DFT results

optB86b-vdW predicts that the (001) face of PdAu2Al6 (Immm, no. 71) (12.6 Å thick) has a calculated band gap of 0.00 eV.
HSEsol gives Ti3Co2Au3 (P-62m, no. 189) a calculated band gap of 0.00 eV.
SCAN predicts that Cs4Mg2SnSi (Amm2, no. 38) has a calculated band gap of 0.49 eV.
HSE06 hybrid DFT predicts that Cr2Mn (P-3m1, no. 164) has a calculated band gap of 0.00 eV.
r2SCAN meta-GGA gives HfMoN2 (P-6m2) a calculated band gap of 0.00 eV.
r²SCAN-L gives HfZrSe3Te (C2/m) (remark: doubtful: the gap is so narrow that the bands may be crossed or inverted) a calculated band gap of 0.10 eV.
DFT (PBEsol) predicts that the (100) face of MgHg4STe4 (I-4m2, no. 119) (4.5 Å thick) has a calculated band gap of 0.85 eV.
HSE06 hybrid DFT gives the (110) face of Ag7Cu (P4/mmm, no. 123) (10.1 Å thick) a calculated band gap of 0.00 eV.
HISS predicts that the (110) face of ordered Cd0.5Hg0.5Te (I-42d, no. 122) (6.9 Å thick) has a calculated band gap of 2.05 eV.
HSE06+D3(BJ) gives CuNb2Se6 (C2/m) a calculated band gap of 0.00 eV.
HSE03 gives Nb8V2Mo (C2/m, no. 12) a calculated band gap of 0.00 eV.
HSE12 gives the (11-20) face of SrCa2Zn2Ga2 (R-3m, no. 166) (9.0 Å thick) a calculated band gap of 0.00 eV.
r2SCAN meta-GGA predicts that the (110) face of W5Mo4 (I4/mmm, no. 139) (13.3 Å thick) has a calculated band gap of 0.00 eV.
r2SCAN meta-GGA gives the (10-10) surface of MgCdZnS3 (P63mc) (3.4 Å film) a calculated band gap of 1.82 eV.
MGGAC predicts that the (11-20) face of RhPd2In6 (P-3m1, no. 164) (8.9 Å thick) has a calculated band gap of 0.00 eV.
HISS predicts that the (110) surface of LiNbIrAl (F-43m) (6.5 Å film) has a calculated band gap of 0.00 eV.
HSE06 hybrid DFT gives the (100) face of ZrAuGe2 (P4/nmm, no. 129) (13.6 Å thick) a calculated band gap of 0.00 eV.
r2SCAN meta-GGA gives the (001) face of lithium hexafluorophosphate (LiPF6) (Fm-3m, no. 225) (14.6 Å thick) a calculated band gap of 8.74 eV.
HSE06 hybrid DFT predicts that Rb4IrO4 (I4/m, no. 87) (remark: not the ground state) has a calculated band gap of 2.24 eV.
HISS predicts that lanthanum scandate (LaScO3) (P-6m2, no. 187) has a calculated band gap of 3.59 eV. When LaScO3 (Pnma) is measured, the band gap is 6.0 eV (onset of optical conductivity).
HISS gives the (11-20) face of Ca2Mg2Cu (R-3m, no. 166) (10.4 Å thick) a calculated band gap of 0.00 eV.
r²SCAN+D3(BJ)-ATM predicts that the (010) face of NbCuSn (Pnma, no. 62) (5.8 Å thick) has a calculated band gap of 0.00 eV.
HISS gives the (100) surface of V5Al3 (I4/mmm) (3.7 Å film) a calculated band gap of 0.00 eV.
DFT-LDA gives HfTaAg (P4/nmm) a calculated band gap of 0.00 eV.